Hg5MgS3Se3 (P3m1) by r²SCAN -> volumetric mass density 6.917 g cm⁻³, mean NN distance 2.578 Å, lattice parameter a 4.250 Å, lattice parameter c 20.88 Å, ⟨d⟩ from the Hg site to its 4 NNs 2.621 Å
intermetallic TiPt5 (Cmmm) by r²SCAN -> minimum optical phonon frequency ω_min at the Γ point (imaginary modes negative) 91.78 cm-1
ordered Cd0.25Hg0.5Zn0.25Te (P-4m2), -1% biaxial strain in the (110) plane by PBEsol+D3 -> average volume per atom 31.3 A^3/atom
cesium palladium chloride (CsPdCl3) (C2/m) by SevenNet-0 (machine-learned potential) (remark: doubtful: it relaxed to a cell whose proportions differ from the given one's by over 8%) -> formation energy from the elements -1.19 eV atom⁻¹
vanadium tungsten sulfide (VWS4) (Amm2) by MACE-MPA-0 (machine-learned potential) (remark: doubtful: it includes the strain energy of another functional's geometry) -> formation energy from the elements -0.83 eV atom⁻¹
HgAg2Br2I2 (P1), -0.75% biaxial strain in the (010) plane by r²SCAN -> strain energy per atom 0.195 meV atom⁻¹, average in-plane stress (tensile positive) -0.112 GPa
vanadium indium carbide (V2InC) (P6_3/mmc) by rMS-RPBEl -> average volume per atom 13.3 A^3/atom
ordered W0.125Mo0.875 (I4/mmm) by PBEsol -> C33 512.9 GPa, C44 109.6 GPa, ν (Hill average) 0.302, longitudinal sound speed in the polycrystalline material 6.301 km s⁻¹, polycrystalline shear wave velocity 3.355 km s⁻¹, Debye temperature (elastic) 448.8 K
In2Si2S3O3 (P1), +1% uniaxial strain along [001] by HSE06 -> lattice parameter a 5.526 Å, b-axis lattice constant 5.708 Å, lattice parameter c 6.214 Å, volumetric mass density 4.124 g cm⁻³, mean NN distance 1.910 Å, smallest first-neighbour distance of silicon 1.629 Å
La2Rh4ZnIn5 (Cmmm) by r²SCAN -> mean nearest-neighbour (NN) distance of indium for a coordination number of 8 2.833 Å
intermetallic ScInGaAl (Pmmm) by PBEsol (remark: without LO-TO splitting) -> highest optical phonon frequency at Γ 284 cm-1
TeSeO6 (R-3) by AFQMC -> crystal binding energy relative to isolated atoms 3.221 eV atom⁻¹
calcium bismuth sulfide (CaBi2S4) (C2/m) by TASK -> m_h* (harmonic average over directions) 0.865 m_0
intermetallic MoNi3 (P6_3/mmc) by MACE-MPA-0 (machine-learned potential) -> C44 78.01 GPa, ν (Hill average) 0.313, longitudinal sound speed in the polycrystalline material 5.853 km s⁻¹, polycrystalline shear wave velocity 3.052 km s⁻¹, Debye temperature (elastic) 443.9 K
copper tin phosphide (CuSnP2) (I-42d) by LDA -> average volume per atom 20.2 A^3/atom
ordered Cd0.4Zn0.6Te (I-4m2) by PBEsol -> C13 38.30 GPa, C33 63.24 GPa, C44 25.50 GPa, ν (Hill average) 0.319, longitudinal sound speed in the polycrystalline material 3.519 km s⁻¹, polycrystalline shear wave velocity 1.815 km s⁻¹
potassium sodium phosphide (K2NaP) (F-43m) by LDA -> formation energy from the elements -0.30 eV atom⁻¹
lanthanum gallium aluminum antimonide (LaGa2AlSb4) (C2/m) by HSE06 -> calculated band gap 0.00 eV
MgGa2 (P6/mmm) by vdW-DF3-opt2 -> calculated band gap 0.00 eV
stannous oxide (SnO) (Pca2_1), at 6 GPa by LDA -> minimum optical phonon frequency ω_min at the Γ point (imaginary modes negative) 72.58 cm-1
palladium diantimonide (PdSb2) (Pnnm), +2.4% uniaxial strain along [010] by HSE06 -> calculated band gap 0.00 eV; vs observed: unstrained PdSb2 (Pa-3): band gap = 0 eV (a metal, no gap)
intermetallic Rh2CuAl3 (Cmmm) by r²SCAN -> minimum optical phonon frequency ω_min at the Γ point (imaginary modes negative) 83.54 cm-1
Ga2Al4P3As3 (P3m1) by r2SCAN+D4 -> average volume per atom 21.4 A^3/atom
ordered Cd0.75Mg0.25S0.25Te0.75 (P3m1) by LDA (remark: doubtful: it includes the strain energy of another functional's geometry) -> formation energy from the elements -0.50 eV atom⁻¹
ZrSiC2 (P63mc) by PET-OMAD-S+D3(BJ) (machine-learned potential) -> G_Hill 55.51 GPa, polycrystalline Young's modulus (Hill) 150.0 GPa, C11 282.3 GPa, C12 91.52 GPa, C13 124.1 GPa, C33 264.3 GPa
AuAgY2Ca2Te6 (Amm2), +1% biaxial strain in the (001) plane by PBEsol (remark: without LO-TO splitting) -> highest optical phonon frequency at Γ 176 cm-1
VZn3 (P63/mmc) by AM05 -> magnetic moment per atom 0.15 μB per atom
C40 vanadium disilicide (P6_222) by MACE-MPA-0 (machine-learned potential) (remark: without LO-TO splitting) -> highest optical phonon frequency at Γ 401 cm-1
osmium oxide (Os2O5) (C2/m) by PBEsol -> bulk modulus B 142 GPa
Pt4S2SeOTe4 (Cm) by rVV10 -> formation energy from the elements -0.32 eV atom⁻¹
ordered Sn0.125Si0.375Ge0.5 (P3m1) by r²SCAN -> formation energy from the elements 0.08 eV atom⁻¹
tetragonal strontium hafnate, +1.5% biaxial strain in the (110) plane by HSE06 -> calculated direct band gap 5.560 eV; vs observed: SrHfO3 (Pnma): band gap = 6.1 eV (film, spectroscopic ellipsometry)